DFT results

Calculations on TiZrRa₂O₆ [Fm3̄m, no. 225] with DD-r²SCANH with spin-orbit coupling yield a calculated energy band gap of 4.26 eV.

With HSE06, we obtain for V₂Cu₆SeS₇ [R3m, no. 160] a calculated energy band gap of 1.95 eV.

With r²SCAN, we obtain for V₃P₂S [P6₃/mmc, no. 194] a calculated energy band gap of 0.00 eV.

Calculations on Sn2As5 [C2/m] with HSE06 yield a calculated energy band gap of 0.49 eV.

With r²SCAN+U, we obtain for NiNb2O6 [P42/n] a calculated energy band gap of 2.97 eV. Experiment gives NiNb2O6 (columbite-type orthorhombic, Pbcn) a band gap of 2.2 eV.

Calculations on Zn₁₀Si₉P₁₆Te₄ [I4̄, no. 82] with r²SCANh yield a calculated energy band gap of 1.85 eV.

With r²SCAN, we obtain for calcium gallate [Fd3̄m, no. 227] a calculated energy band gap of 3.45 eV.

Calculations on stannite copper cadmium germanium selenide [I4̄2m, no. 121] with HSE06 yield a calculated energy band gap of 0.85 eV. Measurements on it find a band gap of 1.29 eV (stannite, 300 K, indirect).

With G0W0 with spin-orbit coupling, we obtain for β-tellurium dioxide a calculated energy band gap of 3.76 eV. When it is measured, the optical gap is 3.7 eV (optical absorption).

Calculations on PtSiP [P2₁/c, no. 14] with HSE06 yield a calculated energy band gap of 0.60 eV.

Calculations on Al₃Y₆LiSe₁₄ [P3, no. 143] with evGW0 yield a calculated energy band gap of 3.35 eV.

With r²SCAN, we obtain for SrAlGeO₆B [P3̄, no. 147] a calculated energy band gap of 4.55 eV.

Calculations on CdTl₂SiS₄ [I4̄2m, no. 121] with G0W0 with spin-orbit coupling yield a calculated energy band gap of 1.85 eV.

Calculations on Ga₂OF₄ [P1̄, no. 2] with HSE06 yield a calculated energy band gap of 5.26 eV.

Calculations on BeNiSi [Pnma, no. 62] with PBEsol yield a calculated energy band gap of 0.00 eV.

Calculations on CuCa₂OI₆ [C2/m, no. 12] (no spin) with r²SCAN+rVV10 yield a calculated energy band gap of 1.13 eV.

Calculations on Os₃Tc₂C [P6₃/mmc, no. 194] with r²SCAN yield a calculated energy band gap of 0.00 eV.

Calculations on YScB₂O₆ [R3̄, no. 148] with r²SCAN yield a calculated energy band gap of 5.16 eV.

With HSE06, we obtain for HgGe2O5 [C2/c] a calculated energy band gap of 2.63 eV.

Calculations on InPd [P6₃/mmc, no. 194] with r²SCAN+rVV10 yield a calculated energy band gap of 0.00 eV. In the lab, InPd (B2, Pm-3m) shows a band gap of 0 eV (a metal, no gap).

Calculations on hafnium oxide [C2/m, no. 12] with PBE0 yield a calculated energy band gap of 7.36 eV. Experimentally, HfO2 (monoclinic, P21/c) has a band gap of 6.0 eV (approximate).

Calculations on WMgYLiN₄ [Pc, no. 7] with HSE06 yield a calculated energy band gap of 4.15 eV.

Calculations on Al₃Y₃La₃LiSe₁₄ [P3, no. 143] with evGW0 yield a calculated energy band gap of 3.75 eV.

Calculations on Ga₁₁CsSb₁₂ [C2, no. 5] with HSE06 yield a calculated energy band gap of 1.00 eV.